Computed values

According to LDA, AlCuNi2 (I4/mmm) (biaxially strained by -0.5% in the (001) plane) has a volume of 11 Å^3/atom.
According to PET-OMAD-S (machine-learned potential), ordered GaAs0.5Sb0.5 (P3m1) has a volume of 26 Å^3/atom.
At the GGA-PBEsol level, W4HfSc (F-43m) shows a volume of 18 Å^3/atom.
At the GGA-PBEsol level, LiMgSc2Pt2 (P-1) shows a volume of 17 Å^3/atom.
According to GGA-PBEsol, MgSrO2 (I41/amd) has a volume of 13 Å^3/atom.
According to PET-MAD-S 1.6 (machine-learned potential), Pt3Ag (Pmmm) has a volume of 16 Å^3/atom. As measured, Pt3Ag (Pm-3m) has a volume of 14.83 Å³/atom (diffraction).
According to HSE, SnInAg (Ima2) has a volume of 23 Å^3/atom.
At the SevenNet-0 (machine-learned potential) level, Ag4TiSc5In2 (I4/mmm) (remark: doubtful: it relaxed to a cell whose proportions differ from the given one's by over 8%) shows a volume of 21 Å^3/atom.
At the PET-OMat-S (machine-learned potential) level, ScGaAl2N4 (Pm) (-1% biaxial strain in the (100) plane) shows a volume of 12 Å^3/atom.
At the r2SCAN+rVV10 level, SiP (P-3m1) shows a volume of 21 Å^3/atom. Measurements on SiP (Cmc21) find a volume of 20.64 Å³/atom (293 K, diffraction).
According to r²SCAN, TaFeF6 (Fm-3m) (uniaxial strain ∥ [001]: -2%) has a volume of 16 Å^3/atom.
According to r²SCAN, VNbB4 (Pmma) (2/2 superlattice) has a volume of 9 Å^3/atom.